formula  space group  system  experiment  theory  remark  result
Ti2FeCsO6  Immm  -  -  r2SCAN+U+rVV10  -  incompressibility 80 GPa
Rb2BeC17  P-62m  -  -  r2SCAN+rVV10  -  density ρ 2.30 g cm⁻³; energy relative to competing phases 163 meV per atom; E_coh per atom 6.74 eV atom⁻¹
PdTe6O13  R-3  (10-11) surface  -  r2SCAN+rVV10  -  surface formation energy 0.71 J/m2
SnCo2BaN2  Pmmm  -  -  r²SCAN  -  cell volume per atom 17.4 A^3/atom
TlLiBr4  P21/c  -  -  r2SCAN+rVV10  -  cell volume per atom 29.5 A^3/atom
V3O4  I4/mmm  -  -  derived from the filling of voids (the only filling that fitted)  -  specific capacity Q at full Li insertion 120 mAh/g
TiGaBiS5  P-1  -  -  r2SCAN+rVV10  -  density ρ 4.45 g cm⁻³; energy relative to competing phases 58 meV per atom; E_coh per atom 4.14 eV atom⁻¹
RuMn3TiP4  C2/m  -  -  r2SCAN+rVV10  -  density ρ 6.01 g cm⁻³; energy relative to competing phases 96 meV per atom; E_coh per atom 4.72 eV atom⁻¹; density of states at the Fermi energy 0.40 per eV per atom
silicon diselenide  P42/nmc  spin-unpolarized  SiSe2 (Ibam): volume = 28.25 Å³/atom (diffraction)  r2SCAN+rVV10  -  cell volume per atom 24.5 A^3/atom
Ga7C  P-1  -  -  r²SCAN  -  cell volume per atom 18.6 A^3/atom
NiSr3O5  P4/mmm  -  -  r2SCAN+U  the magnetic order is undecided  largest atom-resolved magnetic moment 0.90 μB; saturation magnetization 0.00 T; absolute value of the spin polarization at E_F 100 %; energy by which FM order is favored over the best competing order 0.0 meV per magnetic atom
MoAsO4  Pna21  -  -  r2SCAN+U  -  largest atom-resolved magnetic moment 0.51 μB; saturation magnetization 0.00 T; energy by which FM order is favored over the best competing order -1 meV per magnetic atom
B3NO6  P1  -  -  r²SCAN  -  density ρ 1.75 g cm⁻³; energy relative to competing phases 64 meV per atom; E_coh per atom 5.92 eV atom⁻¹
TiTeF8  Pbca  -  -  r2SCAN+rVV10  -  density ρ 3.85 g cm⁻³; energy relative to competing phases 0 meV per atom; E_coh per atom 4.42 eV atom⁻¹
ZrNb3Fe8  P3m1  double counting: fixed, bands: r2scan, kelvin: 600  -  r2SCAN+DMFT at 600 K with a fixed double counting, paramagnetic  -  E_g (DMFT, paramagnetic) 0.0 eV; DMFT long-time local moment along one axis in the paramagnetic state, maximum over sites 0.73 μB; largest equal-time local moment ⟨m_z²⟩^(1/2) from dynamical mean-field theory (DMFT) 1.96 μB
Ti3B2  P4/mbm  -  -  r²SCAN  -  cell volume per atom 11.8 A^3/atom
Cr4La4O11 (010)  Pm  -  -  r2SCAN+U  -  surface formation energy 1.60 J/m2
NbGa3B2  P3m1  -  -  r²SCAN  -  density ρ 6.61 g cm⁻³; energy relative to competing phases 81 meV per atom; E_coh per atom 4.85 eV atom⁻¹; density of states at the Fermi energy 0.33 per eV per atom
BiTe3  R-3m  -  -  r2SCAN+rVV10  -  incompressibility 29 GPa
Zn2Sc (10-11)  P63/mmc  -  -  r²SCAN  -  surface formation energy 1.51 J/m2
VSCl  P21/m  -  -  HSE  -  calculated smallest direct band-gap energy E_g,dir 1.50 eV
Co2Mn6Ti3Zr  P3m1  -  -  r²SCAN  -  cell volume per atom 14.7 A^3/atom
Co3Ge  P4/mmm  -  -  r2SCAN with spin-orbit coupling in second variation  -  r2SCAN m_orb at the site with the largest local moment 0.071 μB
Sr4O3  P4mm  -  -  r²SCAN  the magnetic order is undecided  magnetic moment 0.01 μ_B/atom
CoNi4PdB2  Pmn21  -  -  GGA-PBEsol  -  magnetic moment 0.00 μ_B/atom
AgLa3O5  P21/m  -  -  r²SCAN  -  calculated smallest direct band-gap energy E_g,dir 3.19 eV
CdLi2Ge  F-43m  -  -  r²SCAN  -  incompressibility 49 GPa
LiSrP  P-6m2  -  -  r²SCAN  -  shear modulus of elasticity 32 GPa; modulus of elasticity 78 GPa
iron(III) fluoride  P6322  -  FeF3 (R-3c): saturation magnetisation = 0.004 T (300 K); FeF3 (pyrochlore, Fd-3m): ordered moment = 3.32 μB (for Fe, neutron diffraction)  r2SCAN+U  -  largest atom-resolved magnetic moment 4.08 μB; saturation magnetization 0.00 T; energy by which FM order is favored over the best competing order -119 meV per magnetic atom
La3Si3Sb  Cmcm  -  -  r²SCAN  -  calculated electronic band gap 0.00 eV
Cu3NiO6  C2/c  -  -  r2SCAN+U  -  cell volume per atom 9.8 A^3/atom
BiSnCdAuSr2 (0001)  P3m1  -  -  r2SCAN+rVV10  -  surface formation energy 0.83 J/m2